First-principles data

- AuInBi [P6_3mc]: r²SCAN unit cell dimension a 4.537 angstrom, cell length c 8.999 angstrom, crystal density 10.78 g/cc, average distance from each atom to its closest neighbor 2.860 angstrom
- ordered CsNaS0.5Te0.5 [P4mm]: r²SCAN unit cell dimension a 5.052 angstrom, cell length c 8.306 angstrom, crystal density 3.694 g/cc, average distance from each atom to its closest neighbor 3.192 angstrom
- BaCaMgTe3 [Cmcm], (100) plane strained biaxially by -1.5%: r²SCAN unit cell dimension a 4.666 angstrom, length of lattice vector b 15.10 angstrom, cell length c 11.67 angstrom, crystal density 4.723 g/cc, average distance from each atom to its closest neighbor 2.958 angstrom, smallest first-neighbour distance of barium 3.535 angstrom
- Ga3AlN4 [Amm2], -1.5% uniaxial strain along [001]: r²SCAN unit cell dimension a 3.180 angstrom, length of lattice vector b 6.361 angstrom, cell length c 8.801 angstrom, crystal density 5.451 g/cc, average distance from each atom to its closest neighbor 1.915 angstrom, smallest first-neighbour distance of aluminum 1.891 angstrom
- Pt2Ni2CuRu3 [Fmmm]: GGA-PBEsol unit cell dimension a 7.300 angstrom, length of lattice vector b 7.380 angstrom, cell length c 7.659 angstrom, crystal density 14.07 g/cc, average distance from each atom to its closest neighbor 2.595 angstrom, smallest first-neighbour distance of ruthenium 2.595 angstrom
- Y3Co2Ga [P4/mmm]: r²SCAN unit cell dimension a 3.450 angstrom, cell length c 10.50 angstrom, crystal density 6.037 g/cc, average distance from each atom to its closest neighbor 2.961 angstrom, smallest first-neighbour distance of yttrium 2.918 angstrom, longest Y bond length in the first coordination shell 3.450 angstrom
- KCd2InSe2S2 [Fmm2]: r²SCAN unit cell dimension a 9.071 angstrom, length of lattice vector b 9.803 angstrom, cell length c 10.37 angstrom, crystal density 4.328 g/cc, average distance from each atom to its closest neighbor 2.585 angstrom, average distance from Cd to its 4 nearest neighbors 2.645 angstrom
- NbRhCu4 [F-43m], pressure: 3 GPa: r²SCAN unit cell dimension a 6.691 angstrom, crystal density 9.979 g/cc, average distance from each atom to its closest neighbor 2.497 angstrom, smallest first-neighbour distance of rhodium 2.773 angstrom, longest Rh bond length in the first coordination shell 2.897 angstrom, volumetric change -1.402 %
- ScRh2PtB [P4/mmm]: r²SCAN unit cell dimension a 4.127 angstrom, cell length c 4.124 angstrom, crystal density 10.80 g/cc, average distance from each atom to its closest neighbor 2.233 angstrom, average distance from Pt to its 2 nearest neighbors 2.062 angstrom
- Sr2CuO4 [I4/mmm], pressure: 16 GPa: r²SCAN unit cell dimension a 3.714 angstrom, cell length c 11.87 angstrom, crystal density 6.140 g/cc, average distance from each atom to its closest neighbor 2.007 angstrom, smallest first-neighbour distance of oxygen 1.857 angstrom, longest O bond length in the first coordination shell 1.878 angstrom; vs experiment: Sr2CuO4 (I4/mmm) at ambient pressure: a = 3.795, c = 12.507 Å (oxygen content 4-δ)
- Rh2O3(II)-type In2O3, (010) plane strained biaxially by +3%: HSE unit cell dimension a 8.207 angstrom, length of lattice vector b 5.362 angstrom, cell length c 5.765 angstrom, crystal density 7.269 g/cc, average distance from each atom to its closest neighbor 2.137 angstrom, smallest first-neighbour distance of oxygen 2.131 angstrom; vs experiment: In2O3 (Pbcn): a = 7.929, b = 5.482, c = 5.59 Å (powder, on the paper's own axes); unstrained In2O3 (cubic, Ia-3): density = 7.18 g/cm³ (298 K)
- Ba2ScO3 [Immm], uniaxial [001] strain of +0.75%: r²SCAN unit cell dimension a 3.839 angstrom, length of lattice vector b 4.176 angstrom, cell length c 13.86 angstrom, crystal density 5.497 g/cc, average distance from each atom to its closest neighbor 2.311 angstrom, smallest first-neighbour distance of barium 2.742 angstrom
- ordered Ga0.5Al0.5BN2 [R3m], (0001) plane strained biaxially by -1%: r²SCAN unit cell dimension a 2.839 angstrom, cell length c 28.39 angstrom, crystal density 4.385 g/cc, average distance from each atom to its closest neighbor 1.659 angstrom, smallest first-neighbour distance of gallium 1.852 angstrom, longest Ga bond length in the first coordination shell 1.934 angstrom
- delafossite PdCoO2: r²SCAN unit cell dimension a 2.826 angstrom, cell length c 17.75 angstrom, crystal density 8.006 g/cc, average distance from each atom to its closest neighbor 1.919 angstrom, smallest first-neighbour distance of oxygen 1.893 angstrom, longest O bond length in the first coordination shell 2.000 angstrom; vs experiment: a = 2.83, c = 17.743 Å (delafossite)
- ordered Mg0.4Zn0.6Se0.8Te0.2 [Imm2], pressure: 6 GPa: r²SCAN unit cell dimension a 4.013 angstrom, length of lattice vector b 4.038 angstrom, cell length c 28.58 angstrom, crystal density 4.936 g/cc, average distance from each atom to its closest neighbor 2.445 angstrom, smallest first-neighbour distance of zinc 2.406 angstrom
- TiPdNiAl [F-43m]: r²SCAN unit cell dimension a 6.045 angstrom, crystal density 7.214 g/cc, average distance from each atom to its closest neighbor 2.618 angstrom
- Ca2ZrSnN4 [P2/m], pressure: 2 GPa: HSE unit cell dimension a 5.706 angstrom, length of lattice vector b 3.272 angstrom, cell length c 5.902 angstrom, crystal density 5.540 g/cc, average distance from each atom to its closest neighbor 2.281 angstrom, smallest first-neighbour distance of calcium 2.438 angstrom
- AgVF6 [C2/m]: GGA-PBEsol unit cell dimension a 9.549 angstrom, length of lattice vector b 5.855 angstrom, cell length c 5.545 angstrom, crystal density 3.562 g/cc, average distance from each atom to its closest neighbor 1.862 angstrom, angle between the a and c axes of the conventional cell 124.9 degrees
- FrCsPb2F6 [Fm-3m], (111) plane strained biaxially by -0.8%: HSE unit cell dimension a 9.734 angstrom, crystal density 6.369 g/cc, average distance from each atom to its closest neighbor 2.631 angstrom, smallest first-neighbour distance of lead 2.434 angstrom, longest Pb bond length in the first coordination shell 2.434 angstrom, lattice strain perpendicular to the (111) planes 0.963 %
- MgLa2Y [I-4m2]: r²SCAN unit cell dimension a 5.028 angstrom, cell length c 10.30 angstrom, crystal density 4.987 g/cc, average distance from each atom to its closest neighbor 3.556 angstrom
- alpha-quartz GeO2: r²SCAN unit cell dimension a 4.988 angstrom, cell length c 5.675 angstrom, crystal density 4.262 g/cc, average distance from each atom to its closest neighbor 1.742 angstrom, smallest first-neighbour distance of oxygen 1.742 angstrom, longest O bond length in the first coordination shell 1.749 angstrom; vs experiment: a = 4.972, c = 5.648 Å (quartz type), density = 4.28 g/cm³ (hexagonal quartz-like)
- BaAu2O4 [I4_1/a], uniaxial [001] strain of +1.2%: r²SCAN unit cell dimension a 6.439 angstrom, cell length c 10.39 angstrom, crystal density 9.175 g/cc, average distance from each atom to its closest neighbor 2.118 angstrom, smallest first-neighbour distance of barium 2.759 angstrom, longest Ba bond length in the first coordination shell 2.782 angstrom; vs experiment: unstrained BaAu2O4 (I41/a): a = 6.43, c = 10.251 Å (diffraction)
- HfZrMoRh [P4mm]: r²SCAN unit cell dimension a 3.290 angstrom, cell length c 6.595 angstrom, crystal density 10.90 g/cc, average distance from each atom to its closest neighbor 2.844 angstrom, smallest first-neighbour distance of zirconium 2.850 angstrom, longest Zr bond length in the first coordination shell 2.869 angstrom
- ordered In0.25Ga0.75P0.75As0.25 [R3m], (0001) plane strained biaxially by -1.5%: HSE unit cell dimension a 3.910 angstrom, cell length c 39.48 angstrom, crystal density 4.687 g/cc, average distance from each atom to its closest neighbor 2.401 angstrom, smallest first-neighbour distance of gallium 2.369 angstrom, longest Ga bond length in the first coordination shell 2.438 angstrom
- ordered In0.25Al0.75P0.25Sb0.75 [R3m]: r²SCAN unit cell dimension a 8.601 angstrom, cell length c 10.59 angstrom, crystal density 4.349 g/cc, average distance from each atom to its closest neighbor 2.548 angstrom
- SrAl2S4 [I422], (110) plane strained biaxially by +0.8%: r²SCAN unit cell dimension a 7.505 angstrom, cell length c 5.942 angstrom, crystal density 2.678 g/cc, average distance from each atom to its closest neighbor 2.393 angstrom, smallest first-neighbour distance of strontium 3.174 angstrom, longest Sr bond length in the first coordination shell 3.195 angstrom
- Si3C [Imm2], (001) plane strained biaxially by -4.5%: r²SCAN unit cell dimension a 3.261 angstrom, length of lattice vector b 11.00 angstrom, cell length c 6.254 angstrom, crystal density 2.852 g/cc, average distance from each atom to its closest neighbor 1.952 angstrom, smallest first-neighbour distance of silicon 1.968 angstrom
- ordered Cs0.25Rb0.5K0.25H [P4/mmm], (001) plane strained biaxially by -3%: HSE unit cell dimension a 5.890 angstrom, cell length c 6.134 angstrom, crystal density 2.708 g/cc, average distance from each atom to its closest neighbor 2.945 angstrom, smallest first-neighbour distance of hydrogen 2.945 angstrom, longest H bond length in the first coordination shell 3.067 angstrom
- NiGaF6 [R-3]: r²SCAN unit cell dimension a 4.910 angstrom, cell length c 13.06 angstrom, crystal density 4.427 g/cc, average distance from each atom to its closest neighbor 1.892 angstrom
- BiSbO3 [Pna2_1], uniaxial [100] strain of -3%: r²SCAN unit cell dimension a 5.375 angstrom, length of lattice vector b 12.67 angstrom, cell length c 5.135 angstrom, crystal density 7.191 g/cc, average distance from each atom to its closest neighbor 2.017 angstrom, smallest first-neighbour distance of antimony 1.956 angstrom
- RbScGeCl6 [P312]: r²SCAN unit cell dimension a 6.740 angstrom, cell length c 7.215 angstrom, crystal density 2.433 g/cc, average distance from each atom to its closest neighbor 2.607 angstrom, average distance from Cl to its 2 nearest neighbors 2.580 angstrom
- PtNO2F6 [Cmmm], pressure: 4.5 GPa: r2SCAN+D3(BJ) (remark: doubtful: two programs disagree under rVV10) unit cell dimension a 6.220 angstrom